DFT results

Calculations on orthorhombic potassium metaplumbate [Cmc21] with DFT (PBE) yield a volume of 19.5 Å³/atom. Experiment gives K2PbO3 (P63/mcm) a volume of 15.87 Å³/atom (diffraction).
Calculations on FeF2 [Fm-3m] with r2SCAN+U yield a formation energy of -2.46 eV/atom. Experiment gives FeF2 (P42/mnm) a formation enthalpy of -702.9 kJ/mol (298 K).
With DFT (r2SCAN), we obtain for MoB2O6 [Pmn21] a density of 3.21 g/cm³, an energy above competing phases of 42 meV/atom and a cohesive energy of 6.19 eV/atom.
With hybrid DFT (HSE06), we obtain for tetragonal MnCuP [P4222] a calculated least direct gap of 1.25 eV and a density of 5.33 g/cm³.
Calculations on ZrFeIr2Pt2 [I4/mmm] with DFT (r2SCAN) yield a largest atomic moment of 3.22 μB, a magnetisation of 0.00 T, a size of the spin polarisation at Fermi level of 0.0 % and a lead of parallel spins over the best other order of -83.5 meV per magnetic atom.
Calculations on Ta3W2Ge3B [P63/mcm] with DFT (PBE) yield a density of 14.06 g/cm³, an energy above competing phases of 91 meV/atom, a cohesive energy of 6.75 eV/atom and a states at Fermi level of 0.59 per eV per atom.
With r2SCAN+U, we obtain for triclinic Ca2Ni3Mn2O12 [P-1] a net magnetic moment of 0.00 μB/atom.
With hybrid DFT (HSE06), we obtain for rhombohedral caesium hexafluoroarsenate [R-3m] a calculated least direct gap of 8.21 eV.
Calculations on Cs2MgHgF6 [Fm-3m] with hybrid DFT (HSE06) yield a calculated least direct gap of 5.09 eV.
Calculations on cubic RbLaIrO6 [F-43m] with DFT (PBE) yield a net magnetic moment of 0.00 μB/atom.
With DFT (r2SCAN), we obtain for monoclinic SrCaFeOsO6 [P21] a formation energy of -2.23 eV/atom.
Calculations on orthorhombic Sr2PdO3 [Immm] with G0W0 with the Bethe-Salpeter equation (from r2SCAN) yield an energy of the lowest direct exciton by G0W0 and the Bethe-Salpeter equation of 2.05 eV and a calculated binding energy of the exciton that the optical gap counts of 0.50 eV.